DFT results

* Ti$_{5}$Se$_{4}$ (space group I4/m), lithium incorporated on the titanium sublattice ($\mathrm{Li_{Ti}}$) (12-fold site), doped with 6.67% lithium: PBEsol DOS within ~0.4 eV of E$_{F}$ 0.710 states/eV per atom
* GaB$_{4}$AsP$_{3}$Sb (space group P1): r2SCAN ΔH$_{f}$ -0.18 eV/atom
* Pb$_{2}$O$_{3}$ (space group Pnma): HSE06 V/N 14.8 Å^3/atom; vs experimental value: Pb2O3 (P21/c): volume = 15.28 Å³/atom (diffraction)
* Mo2Ru4CuAl (space group R-3m), (11-20) surface, 10.6 Å film: r2SCAN DOS within ~0.2 eV of E$_{F}$ 0.539 states/eV per atom
* TiMoCu (100) surface (space group P4/nmm), 6.2-Å-thick slab: r²SCAN+D3(BJ) DOS within ~0.2 eV of E$_{F}$ 1.067 states/eV per atom
* γ′-TaCo$_{3}$, tungsten incorporated on the tantalum sublattice ($\mathrm{W_{Ta}}$), on 1 of 8 sublattice sites: r2SCAN length of lattice vector a 3.595 Å, mean distance between the dopant and its 12 nearest neighbours 2.516 Å, volume change per atom -0.464 %
* NbRhAs$_{2}$ (100) surface (space group Pnma), 8.5-Å-thick slab: r2SCAN surface formation energy 1.68 J m⁻²
* Mg$_{2}$In$_{7}$ (0001) surface (space group P-31m), 21.9-Å-thick slab: r²SCAN+SOC calculated bandgap energy 0.00 eV
* Li2ZnSi (space group P-3m1), Al substituting for Zn, 1 in 18: PET-MAD-S 1.6 (machine-learned potential) substitution energy 0.20 eV
* MgCd$_{2}$Zn$_{3}$S$_{6}$ (space group Cm), neutral interstitial fluorine ($\mathrm{F_{i}}$), 36-site supercell: HSE06 calculated largest eigenvalue gap in the neighborhood of the Fermi level 2.913 eV, calculated HOMO-LUMO energy gap ΔE$_{HL}$ 0.000 eV
* MgScAu2 (space group Fm-3m): HSE06 calculated bandgap energy 0.00 eV
* Cd$_{5}$Zn$_{5}$S$_{8}$Te$_{2}$ (space group P1), indium incorporated on the cadmium sublattice ($\mathrm{In_{Cd}}$) (site 5 of 5), on 1 of 10 sublattice sites: HSE06 calculated largest eigenvalue gap in the neighborhood of the Fermi level 1.173 eV, calculated HOMO-LUMO energy gap ΔE$_{HL}$ 0.000 eV
* ScTi$_{3}$ (space group P6$_{3}$/mmc), neutral scandium monovacancy ($\mathrm{V_{Sc}}$), 24-site supercell: r2SCAN DOS within ~0.4 eV of E$_{F}$ 1.293 states/eV per atom
* Ba2CuGa3Al4 (space group P-4m2), neutral Ga vacancy (4-fold site), 30-atom cell: r²SCAN+rVV10 DOS within ~0.4 eV of E$_{F}$ 0.374 states/eV per atom
* RuFeIr$_{3}$, (001) surface slab, thickness: approx. 10 Å, indexing: ordered cell, substitution: Pd for outermost Ir: r2SCAN (remark: doubtful) net spin moment 0.29 μB/atom
* Pt$_{4}$S$_{3}$Te$_{5}$ (space group P3m1), bromine incorporated on the tellurium sublattice ($\mathrm{Br_{Te}}$) (site 2 of 5), on 1 of 20 sublattice sites: HSE06+D3(BJ) substitution energy 0.85 eV
* Sr$_{3}$Mg$_{4}$Au$_{4}$ (space group Immm), neutral magnesium-on-strontium antisite ($\mathrm{Mg_{Sr}}$) (14-fold site), 33-atom supercell, elemental reference states: PBEsol E$_{f}$ 1.33 eV
* Mg$_{2}$Pb$_{5}$S$_{7}$ (space group C2/m): vdW-DF-cx calculated HOMO-LUMO energy gap ΔE$_{HL}$ 0.153 eV
* Hf2CuGa2 (space group P4/mbm), (100) surface, 6.3 Å film: BEEF-vdW work function Φ 3.99 eV
* Y$_{2}$IrPdC (space group P4/mmm): r2SCAN DOS within ~0.4 eV of E$_{F}$ 0.387 states/eV per atom
* MgPt$_{2}$Ga (space group P6$_{3}$/mmc): HISS calculated bandgap energy 0.00 eV
* Ga$_{2}$Al$_{3}$N$_{5}$ (space group C2/m), neutral interstitial oxygen ($\mathrm{O_{i}}$), 40-atom supercell, elemental reference states: rSCAN (remark: doubtful: it includes the strain energy of another functional's geometry) E$_{f}$ 1.60 eV
* TiTaMo2 (space group P4mm), (110) surface, 11.1 Å film: HSE06 DOS within ~0.2 eV of E$_{F}$ 0.691 states/eV per atom
* Ir$_{4}$P$_{3}$N$_{5}$ (space group P1): LDA ΔH$_{f}$ -0.42 eV/atom